GaInS3 (Cm), (010) slab, 7.6 Å thick layer | GGA-PBEsol | computed band gap: 1.64 eV [observed: bulk GaInS3 (P61): band gap = 2.73 eV (imaging spectroscopic ellipsometry)]